Computed values

CsKHgGe [Pbcm, orthorhombic] by DFT-HSE06 -> computed direct band gap 0.72 eV
BaMnO3 [P63cm] by DFT-HSE06 -> computed direct band gap 4.13 eV, density ρ 5.78 g/cm3, energy above the convex hull of competing phases -27 meV atom⁻¹; vs observed: BaMnO3 (β, hexagonal, P63/mmc): density = 6.11 g/cm³ (X-ray density)
SrCd3O4 [P2/c] by DFT-HSE06 -> computed direct band gap 2.05 eV, density ρ 7.29 g/cm3, energy above the convex hull of competing phases 3 meV atom⁻¹
BeTi2B2O8 [I-42m, tetragonal] by r2SCAN+U -> computed direct band gap 2.64 eV
Pb2TiGeO6 [Fm-3m] by DFT-HSE06 -> computed direct band gap 3.66 eV, computed fundamental gap including spin–orbit effects 3.35 eV, density ρ 9.00 g/cm3, energy above the convex hull of competing phases 108 meV atom⁻¹
BaB2C8 [Cm, monoclinic] by DFT-HSE06 -> computed direct band gap 0.64 eV, density ρ 2.88 g/cm3, energy above the convex hull of competing phases 2 meV atom⁻¹
CdBe2Te3 [P42/mnm, tetragonal] by DFT-HSE06 -> computed direct band gap 2.71 eV
SmLu3O6 [Ia-3] by DFT-HSE06 (remark: 4f levels left out) -> computed direct band gap 5.38 eV
Ba2ZrON2 [P4/nmm, tetragonal] by B3LYP -> computed direct band gap 2.28 eV, density ρ 5.65 g/cm3, energy above the convex hull of competing phases 12 meV atom⁻¹
La2MgO4 [Pbcm] by DFT-HSE06 -> computed direct band gap 5.19 eV, computed fundamental gap including spin–orbit effects 5.08 eV
Ba3Sb2As2 [Fdd2, orthorhombic] by DFT-HSE06 -> computed direct band gap 1.09 eV
CuPt-ordered In0.5Ga0.5As by DFT-HSE06 -> computed direct band gap 0.50 eV; vs observed: In0.5Ga0.5As (alloy, F-43m): band gap = 0.81 eV
ordered Mg0.25Cd0.75Sb0.5As1.5 [P1, triclinic] by DFT-HSE06 -> computed direct band gap 1.03 eV
RbLuF4 [Cmcm, orthorhombic] by DFT-HSE06 -> computed direct band gap 8.24 eV
lutetium orthoborate (LuBO3) [P63/m, hexagonal] by PBE0 -> computed direct band gap 7.47 eV, density ρ 6.45 g/cm3, energy above the convex hull of competing phases 71 meV atom⁻¹; vs observed: LuBO3 (phase not stated): density = 6.9 g/cm³
CuAgP4 [P21/c] by DFT-PBEsol -> computed direct band gap 0.77 eV
ordered Cd0.25Zn0.75Se [P-43m, cubic] by DFT-HSE06 -> computed direct band gap 2.04 eV, computed fundamental gap including spin–orbit effects 1.90 eV, density ρ 5.28 g/cm3, energy above the convex hull of competing phases 13 meV atom⁻¹; vs observed: Cd0.25Zn0.75Se (alloy, F-43m): band gap = 2.46 eV (film, 15 K, photoluminescence)
Cs4B6Sb11 [R3, rhombohedral] by DFT-HSE06 -> computed direct band gap 1.15 eV, density ρ 4.28 g/cm3, energy above the convex hull of competing phases 50 meV atom⁻¹
cubic barium metastannate [Pm-3m, cubic] by DFT-HSE06 -> computed direct band gap 2.95 eV, computed fundamental gap including spin–orbit effects 2.51 eV; vs observed: smallest direct gap = 3.1 eV (cubic perovskite, single crystal, optical transmission), band gap = 3.1 eV (perovskite)
barium nickel diphosphate (BaNiP2O7) [Pnma, orthorhombic] by DFT-HSE06 -> computed direct band gap 3.55 eV, computed fundamental gap including spin–orbit effects 3.57 eV
CaPt3O7 [R-3, rhombohedral] by DFT-HSE06 -> computed direct band gap 2.99 eV
RbBaSnNbO6 [F-43m, cubic] by DFT-r2SCAN -> computed direct band gap 3.66 eV
T2-MgAl2C2 [P-3m1] by r2SCANh -> computed direct band gap 3.96 eV, density ρ 3.00 g/cm3, energy above the convex hull of competing phases -36 meV atom⁻¹
dipotassium ferrate (K2FeO4) [Pnma, orthorhombic] by r2SCAN+U -> computed direct band gap 2.14 eV
PbSnGe2Te4 [R3m, rhombohedral] by DFT-HSE06 -> computed direct band gap 1.04 eV, density ρ 6.65 g/cm3, energy above the convex hull of competing phases 39 meV atom⁻¹
Be4SeO7 [F-43m] by DFT-HSE06 -> computed direct band gap 2.02 eV, computed fundamental gap including spin–orbit effects 2.02 eV
La3Cu3Bi4 [I-43d, cubic] by DFT-HSE06 -> computed direct band gap 0.60 eV, density ρ 9.38 g/cm3, energy above the convex hull of competing phases -32 meV atom⁻¹
Sr3Nb3Mo4Se14F3 [P-6] by DFT-HSE06 -> computed direct band gap 1.50 eV
Tl2HfSi3O9 [P63/m, hexagonal] by DFT-HSE06 -> computed direct band gap 4.55 eV, computed fundamental gap including spin–orbit effects 4.36 eV
Li3ScTi4Co2Ni3Ge5 [C2] by DFT-HSE06 -> computed direct band gap 1.29 eV
CaCoN [P42/mmc] by DFT-r2SCAN -> computed direct band gap 0.19 eV
Na3LiCd2Ge2Se8 [P-4] by DFT-HSE06 -> computed direct band gap 2.61 eV, computed fundamental gap including spin–orbit effects 2.55 eV